1. Ni2CrGeO6 (P1): r2SCAN+U bulk modulus 207 GPa
2. titanium arsenide (TiAs) (P63/mmc): DFT (PBEsol) bulk modulus 131 GPa
3. Na2MnN2 (Ibam): DFT (PBEsol) bulk modulus 75 GPa
4. BaYZr2O5N (P1): r2SCAN meta-GGA bulk modulus 153 GPa
5. Gd2TiO5 (Pnma): r2SCAN meta-GGA bulk modulus 142 GPa
6. Li8Mn3Si4O15 (C2): r2SCAN+U bulk modulus 94 GPa
7. Co2CuGa4 (P4/mmm): r2SCAN meta-GGA bulk modulus 141 GPa
8. SmNi3Al4O12 (Im-3): r2SCAN meta-GGA bulk modulus 236 GPa
9. CuNiF8 (C2/c): r2SCAN meta-GGA bulk modulus 41 GPa
10. Fr2SbH (Cmcm): r2SCAN+rVV10 bulk modulus 13 GPa
11. Ti2CrMn2C2 (I4/mmm): DFT (PBEsol) bulk modulus 197 GPa
12. TcFe2B (I-4): r2SCAN meta-GGA bulk modulus 216 GPa
13. Fe4CoPd6Pt7 (Amm2): r2SCAN meta-GGA bulk modulus 214 GPa
14. MgMn4AlB4 (Pmmm): r2SCAN meta-GGA bulk modulus 115 GPa
15. 1T-palladium ditelluride: r2SCAN meta-GGA bulk modulus 53 GPa [experiment: bulk modulus = 62.9 GPa (trigonal layered CdI2-type, powder, 300 K, high-pressure XRD)]
16. guanajuatite (bismuth(III) selenide): r2SCAN+rVV10 bulk modulus 31 GPa [experiment: Bi2Se3 (rhombohedral tetradymite, R-3m): bulk modulus = 53 GPa (300 K, high-pressure powder XRD)]
17. Ti5Fe3C (P4/mmm): r2SCAN meta-GGA bulk modulus 131 GPa
18. ThMn3Ni2 (P6/mmm): r2SCAN meta-GGA bulk modulus 102 GPa
19. Fe3Ga5O12 (P-6m2): r2SCAN meta-GGA bulk modulus 204 GPa
20. Si3PCl (Pmn21): r2SCAN+rVV10 bulk modulus 35 GPa
21. Nb7Fe8Sb8 (F-43m): r2SCAN meta-GGA bulk modulus 146 GPa
22. BaTcO3 (P63mc): r2SCAN meta-GGA bulk modulus 127 GPa
23. Ti8Cr4InSn3 (P-43m): r2SCAN meta-GGA bulk modulus 106 GPa
24. AgGaTeS (Cc): r2SCAN+rVV10 bulk modulus 58 GPa